Computed values

SnPdNi2 (space group Fm-3m, no. 225) by optB88-vdW -> volume 14.4 Å³ per atom
Zn2HfSnO6 (space group R3), at 4 GPa by GLLB-SC (remark: doubtful) -> reciprocal of the direction-averaged inverse hole effective mass 4.320 m_e
Fe2MoB4 (space group Immm, no. 71), -1.5% uniaxial deformation along [010], cell otherwise fixed by GGA-PBEsol -> magnetic moment per atom 0.20 μ_B/atom
Ni7IrSi8 (space group Cm, no. 8) by GGA-PBE -> near-Fermi-level density of states (DOS, window half-width ≈ 0.4 eV) 0.269 states/eV per atom
ZrSSe (space group P3m1, no. 156), uniaxial [11-20] strain of +2.4% by PET-OMAD-S+D3(BJ) (machine-learned potential) -> min. optical phonon freq. at Γ (imag. as negative) 126.6 cm⁻¹
ordered Ge0.25Si0.75O2 (space group C2, no. 5), biaxially strained by +1.6% in the (001) plane, cell otherwise fixed by GGA-PBEsol -> theoretical band gap Eg 4.73 eV
GaFe2N3 (space group Imm2, no. 44), biaxially strained by +1.2% in the (100) plane by r²SCAN -> near-Fermi-level density of states (DOS, window half-width ≈ 0.2 eV) 0.498 states/eV per atom
SnHgSeTe (space group R3m) by r2SCAN+rVV10+SOC -> near-Fermi-level density of states (DOS, window half-width ≈ 0.2 eV) 0.408 states/eV per atom, average Fermi velocity 6.786 10⁵ m/s
Al3TiLa2O9 (space group Cmmm, no. 65) by MACE-MPA-0 (machine-learned potential) (remark: without LO-TO splitting) -> top zone-centre optical mode 783 cm⁻¹
B20 manganese monosilicide (space group P213, no. 198) by GGA-PBE -> magnetic moment per atom 0.49 μ_B/atom; vs lab value: saturation moment per atom = 0.2 μB (below Curie temperature)
ordered Mg0.5Zn0.5O (space group Pmn21, no. 31), biaxially strained by +0.5% in the (001) plane by PBE+D3(BJ) -> strain energy per atom 0.204 meV per atom, mean in-plane stress (negative in compression) 0.465 GPa
Al2LuLaO6 (space group R32, no. 155), biaxially strained by +2.4% in the (0001) plane by GGA-PBEsol -> cell length a 5.412 Å, lattice constant c 12.65 Å, mass per unit volume 7.200 g/cc, ⟨dNN⟩ 2.000 Å, d_min(La–first shell) 2.390 Å, maximum distance from La to its first-shell neighbors 2.390 Å
MoCrN2 (space group Cm, no. 8) by HSE03 -> theoretical band gap Eg 0.00 eV
fluorite-type cobalt disilicide, at a pressure of 3 GPa by GFN1-xTB (tight binding) -> min. optical phonon freq. at Γ (imag. as negative) 325.0 cm⁻¹
CrHg2O4 (space group C2/c, no. 15) by MS2 -> theoretical band gap Eg 0.79 eV
calcite-type gallium borate, biaxially strained by +3% in the (0001) plane by GGA-PBE -> theoretical band gap Eg 3.18 eV
defect chalcopyrite zinc aluminum selenide, uniaxial [001] strain of -1% by r²SCAN -> min. optical phonon freq. at Γ (imag. as negative) 85.48 cm⁻¹
Na3OCl (space group Pm-3m, no. 221), biaxially strained by +1% in the (001) plane by DFT-LDA -> min. optical phonon freq. at Γ (imag. as negative) 72.06 cm⁻¹, mean high-frequency relative permittivity 2.974, static refractive index n(0) averaged over directions 1.724, linear birefringence (e-ray index minus o-ray index) -0.003
InYN2 (space group P4/mmm, no. 123) by MACE-MPA-0 (machine-learned potential) -> bulk modulus 148 GPa
NbTa2HfC4 (space group Cm, no. 8), biaxially strained by -2.25% in the (001) plane by r2SCAN+rVV10 -> near-Fermi-level density of states (DOS, window half-width ≈ 0.2 eV) 0.292 states/eV per atom
RhKRbF6 (space group F-43m, no. 216), uniaxial [001] strain of +1.5% by r²SCAN -> max. atomic spin moment ms 0.771 Bohr magnetons
Al2TaVO8 (space group P2) by GGA-PBE -> E_f -2.73 eV atom⁻¹
CuKO (space group I4/mmm, no. 139) by GGA-PBEsol -> volume 19.0 Å³ per atom; vs lab value: volume = 19.82 Å³/atom (diffraction)
BaSrTi2O6 (space group Amm2) by rigid-ion Morse (force field) (remark: doubtful) -> volume 12.4 Å³ per atom
GaTlSeTe (space group C2, no. 5) by rSCAN -> reciprocal of the direction-averaged inverse hole effective mass 0.627 m_e
WS3 (space group Pm-3m), +4.5% biaxial strain in the (001) plane by GFN1-xTB (tight binding) (remark: without LO-TO splitting) -> top zone-centre optical mode 440 cm⁻¹
cubic K3Sb (space group Fm-3m) by GGA-PBEsol -> volume 36.6 Å³ per atom; vs lab value: volume = 38.29 Å³/atom (diffraction)
wurtzite ZnSe (space group P63mc), +1.6% uniaxial strain along [0001], other dimensions held by HSE06@PBE -> theoretical band gap Eg 2.03 eV; vs lab value: unstrained ZnSe (wurtzite, P63mc): band gap = 2.8 eV (0 K, direct)
Sn8CuPd (space group C222, no. 21) by MACE-MPA-0 (machine-learned potential) -> bulk modulus 51 GPa
Mg4PbSiO8 (space group F-43m) by MACE-MPA-0 (machine-learned potential) -> min. optical phonon freq. at Γ (imag. as negative) 130.1 cm⁻¹
boron arsenide (space group F-43m, no. 216), using the BP cell parameters by HSEsol -> theoretical direct gap Eg,dir 4.351 eV; vs lab value: unstrained BAs (zinc blende, F-43m): smallest direct gap = 4.12 eV (300 K, spectroscopic ellipsometry)
MgSnO2, ultrathin sheet, under an in-plane biaxial strain of +1% by GLLB-SC (remark: doubtful) -> reciprocal of the direction-averaged inverse hole effective mass 1.348 m_e